| Formula | Space group | System | Functional | Remark | Result | experiment |
|---|---|---|---|---|---|---|
| NaMgAs (sodium magnesium arsenide) | P4/nmm, No. 129 | - | PBEsol | - | lattice constant a 4.382 Å; lattice constant c 7.129 Å; density 2.966 g/cm³; mean distance to the nearest neighbour 2.778 Å; shortest distance from Na to its first shell of neighbours 2.966 Å; longest distance from Na to its first shell of neighbours 3.638 Å | a = 4.417, c = 7.13 Å (diffraction) |
| Li$_{2}$TaNbO$_{6}$ (lithium tantalum niobium oxide) | R3, No. 146 | -1.5% biaxial strain in the (0001) plane, other dimensions held | PBEsol | - | hole mass (harmonic mean over directions) 1.716 m_e; energy relative to the unstrained cell 5.935 meV/atom; mean in-plane stress, positive in tension -5.308 GPa | - |
| Cd$_{3}$PbTe$_{4}$ (cadmium lead telluride) | Amm2, No. 38 | - | AM05 | - | volume 38.0 Å³ per atom | - |
| CrTi$_{6}$C$_{4}$Nb | P-6m2, No. 187 | - | PBE | - | density 5.246 g/cm³; mean distance to the nearest neighbour 2.238 Å; lattice constant a 3.035 Å; lattice constant c 19.05 Å; mean distance from the Nb site to its 6 nearest neighbours 3.035 Å | - |
| V-Co-Cu compound V$_{2}$Co$_{3}$Cu$_{3}$ | C2/m, No. 12 | -3% uniaxial strain along [001] | PBEsol | - | density of states within about 0.2 eV of the Fermi level 0.632 states/eV per atom; energy relative to the unstrained cell 4.965 meV/atom | - |
| ReMoS$_{2}$Se$_{2}$ | P-6m2, No. 187 | - | PBE+D3(BJ)+SOC | - | density of states within about 0.2 eV of the Fermi level 0.406 states/eV per atom | - |
| ZrSc$_{2}$As$_{2}$Se$_{2}$ | Pmmm, No. 47 | - | PBEsol | - | calculated band gap 0.00 eV | - |
| Al | Fm-3m | - | r2SCAN | - | density of states within about 0.2 eV of the Fermi level 0.356 states/eV per atom; mean Fermi velocity 15.29 10⁵ m/s; melting point 1106 K | melting point = 660 °C (A1, approximate) |
| Sn3Ge3Si4 | Imm2 | - | SCAN | doubtful: it includes the strain energy of another functional's geometry | formation energy 0.14 eV per atom | - |
| Pb$_{2}$HfTiO$_{6}$ (lead hafnium titanium oxide) | I4mm, No. 107 | +1% biaxial strain in the (100) plane | PBEsol | - | volume 13.3 Å³ per atom | - |
| HfTi$_{2}$Ta$_{3}$N$_{6}$ (hafnium titanium tantalum nitride) | Pmm2, No. 25 | -0.75% uniaxial strain along [001] | CHGNet 0.3.0 (machine-learned potential) | - | energy relative to the unstrained cell 0.179 meV/atom; uniaxial stress, positive in tension -0.706 GPa | - |
| ZrCrN2 | P-6m2 | - | SevenNet-0 (machine-learned potential) | not the ground state | volume 12.7 Å³ per atom | - |
| hcp Co | P6$_{3}$/mmc, No. 194 | at 10 GPa | PET-OMat-S (machine-learned potential) | without LO-TO splitting | highest zone-center phonon 353 cm⁻¹ | - |
| A-type Y$_{2}$O$_{3}$ | - | +1% biaxial strain in the (0001) plane | PBE | - | electron effective mass 0.81 electron masses | - |
| Y$_{2}$MnNiO$_{6}$ (yttrium manganese nickel oxide) | P-6m2, No. 187 | - | r2SCAN | - | magnetic moment 0.42 μB per atom | Y2MnNiO6 (P21/c): saturation moment per atom = 0.485 μB (polycrystal, magnetisation at 5 K and 5 T) |
| HfTe$_{2}$ (hafnium telluride) | P-3m1, No. 164 | - | LDA | - | density of states within about 0.2 eV of the Fermi level 0.303 states/eV per atom; mean Fermi velocity 5.529 10⁵ m/s | - |